Ba2Pt3CuSn4 (space group P-4m2), at 1 GPa / GGA-PBEsol / N(E) within ~0.2 eV of E_F 0.501 states/eV per atom
cubic Ba₂ReNiO₆ (space group Fm3̄m) / HSE06 hybrid DFT / N(E) within ~0.2 eV of E_F 0.373 states/eV per atom / near-E_F spin polarization 100 % / highest spin moment of any atom 1.762 μ_B [measured: Ba2ReNiO6 (six-layer hexagonal, P3m1): ordered moment 1.6 μB (for Ni, along c, neutron powder diffraction)]
Ti5Mo (space group P6/mmm) / r2SCAN meta-GGA / N(E) within ~0.2 eV of E_F 1.016 states/eV per atom
Hf3TiCr2Si4 (space group Amm2), +2% uniaxial strain along [100] / DFT-LDA / N(E) within ~0.2 eV of E_F 0.566 states/eV per atom
B1 InAs, at 3 GPa / MS1 / N(E) within ~0.2 eV of E_F 0.524 states/eV per atom / ⟨v_F⟩ 8.901 10⁵ m/s
SmOF (space group P4/nmm) / GGA-PBEsol / N(E) within ~0.2 eV of E_F 2.482 states/eV per atom / near-E_F spin polarization 100 % / highest spin moment of any atom 5.001 μ_B
hexagonal LaTiO₃ (space group P6₃/mmc) / GGA-PBEsol (remark: doubtful) / N(E) within ~0.2 eV of E_F 0.422 states/eV per atom
tetragonal Pt₄S (space group P4̄2₁c), at 10 GPa / SCAN / N(E) within ~0.2 eV of E_F 0.448 states/eV per atom
tetragonal CaAu₄In₂ (space group I4/mmm), in the unit cell of CaAu₄Ag₂ / WC / N(E) within ~0.2 eV of E_F 0.319 states/eV per atom
Ba3NbO5 (space group Immm) / r2SCAN meta-GGA / N(E) within ~0.2 eV of E_F 0.441 states/eV per atom
PdPtNiGa (space group P4/nmm) / DFT-LDA / N(E) within ~0.2 eV of E_F 0.853 states/eV per atom
Ti3Pd2PtGe2Si (space group Amm2), +1% uniaxial strain along [001] / r2SCAN meta-GGA / N(E) within ~0.2 eV of E_F 0.482 states/eV per atom / total energy per atom referenced to zero strain 0.843 meV/atom / uniaxial stress (tension positive) 1.828 GPa
tetragonal Fe₃Pt₂Pd₃ (space group P4̄m2) / revTPSS / N(E) within ~0.2 eV of E_F 0.820 states/eV per atom / near-E_F spin polarization -55.10 % / highest spin moment of any atom 3.121 μ_B
cubic PuRh₃ (space group Pm3̄m), +1% biaxial strain parallel to (110) / GGA-PBEsol / N(E) within ~0.2 eV of E_F 4.242 states/eV per atom / ⟨v_F⟩ 1.030 10⁵ m/s / total energy per atom referenced to zero strain 3.048 meV/atom / mean biaxial stress (tension positive) 3.283 GPa
CoIrGe2 (space group P21), +0.8% uniaxial strain along [001] / r2SCAN meta-GGA / N(E) within ~0.2 eV of E_F 0.337 states/eV per atom / total energy per atom referenced to zero strain 0.205 meV/atom / uniaxial stress (tension positive) 0.605 GPa
tetragonal ScTiIr₂ (space group P4/mmm) / GGA-PBEsol / N(E) within ~0.2 eV of E_F 0.560 states/eV per atom / ⟨v_F⟩ 4.313 10⁵ m/s
VPd6Au2 (space group C2/m), +3% shear strain between [001] and [010] / GGA-PBEsol / N(E) within ~0.2 eV of E_F 0.987 states/eV per atom / near-E_F spin polarization 28.86 % / highest spin moment of any atom 0.708 μ_B / total energy per atom referenced to zero strain 4.026 meV/atom / τ_shear 2.895 GPa
hexagonal HfN (space group P6₃/mmc), -2.25% [0001] uniaxial strain / DFT-LDA / N(E) within ~0.2 eV of E_F 0.240 states/eV per atom
tetragonal BaCeCo₂O₆ (space group P4/mmm) / r2SCAN meta-GGA / N(E) within ~0.2 eV of E_F 0.714 states/eV per atom / near-E_F spin polarization -67.86 %
hexagonal MgAuAs (space group P6₃/mmc) / GGA-PBEsol (remark: doubtful) / N(E) within ~0.2 eV of E_F 0.237 states/eV per atom
monoclinic CoV₃P₄ (space group Pm) / r2SCAN meta-GGA / N(E) within ~0.2 eV of E_F 0.691 states/eV per atom
Au3Li7 (space group C2/m), on the lattice of Au3Ag7 / GGA-PBEsol / N(E) within ~0.2 eV of E_F 0.374 states/eV per atom / G_VRH 13.03 GPa / Young's modulus (Voigt–Reuss–Hill average) 33.03 GPa / Poisson's ratio (Hill) 0.267 / aggregate compressional wave velocity V_P 2.541 km/s / aggregate shear-wave velocity V_S 1.433 km/s
monoclinic Pd₄Cu₃Sn₂ (space group C2/m), -2% biaxial strain parallel to (100) / GGA-PBEsol / N(E) within ~0.2 eV of E_F 0.288 states/eV per atom / total energy per atom referenced to zero strain 9.544 meV/atom / mean biaxial stress (tension positive) -5.153 GPa
L10 NiPt, +2.4% biaxial strain parallel to (100) / WC / N(E) within ~0.2 eV of E_F 1.562 states/eV per atom / ⟨v_F⟩ 3.082 10⁵ m/s / near-E_F spin polarization -46.46 % / highest spin moment of any atom 0.689 μ_B [measured: unstrained Ni0.5Pt0.5 (alloy, Fm-3m): ordered moment 0.28 μB (for Ni, magnetic diffuse neutron scattering)]
rhombohedral CaYB₂S₆ (space group R3̄) / rSCAN (remark: doubtful: the average over energy may be far from the value at the Fermi level itself, and can even change the other way) / N(E) within ~0.2 eV of E_F 0.703 states/eV per atom
FePtZnCu (space group I-4m2) / vdW-DF2 / N(E) within ~0.2 eV of E_F 0.529 states/eV per atom / ⟨v_F⟩ 3.961 10⁵ m/s / near-E_F spin polarization -35.77 % / highest spin moment of any atom 2.759 μ_B
rhombohedral YNi₄SnAl₂ (space group R3̄m) / optB88-vdW / N(E) within ~0.2 eV of E_F 0.655 states/eV per atom
tetragonal LaAu₄Sn₃ (space group P4/mmm) / HSE06 hybrid DFT / N(E) within ~0.2 eV of E_F 0.302 states/eV per atom
orthorhombic Lu₂ZnNi₂ (space group Immm), -1.5% [100] uniaxial strain / HISS / N(E) within ~0.2 eV of E_F 0.441 states/eV per atom / total energy per atom referenced to zero strain 1.204 meV/atom / uniaxial stress (tension positive) -1.473 GPa
tetragonal Pd₅Li₂Sb (space group I4/mmm), in the unit cell of Pd₅Cu₂Sb / vdW-DF-cx / N(E) within ~0.2 eV of E_F 0.395 states/eV per atom
monoclinic NbW₂S₅Te (space group Cm), -1.5% biaxial strain parallel to (010) / r2SCAN+D3(BJ) / N(E) within ~0.2 eV of E_F 0.338 states/eV per atom / total energy per atom referenced to zero strain 3.949 meV/atom / mean biaxial stress (tension positive) -2.052 GPa
CoPt3GeSi3 (space group Pm), -2.4% biaxial strain in the (010) plane, other dimensions held / WC / N(E) within ~0.2 eV of E_F 0.263 states/eV per atom